orthorhombic Tl3PbBr5: calculated and measured properties

Density: experiment: 6.8 g/cm³ (orthorhombic) | calculated: r2SCAN+rVV10 6.98 g/cm³
Volume: experiment: 33.08 Å³/atom (diffraction) | calculated: r2SCAN+rVV10 32.26 Å³/atom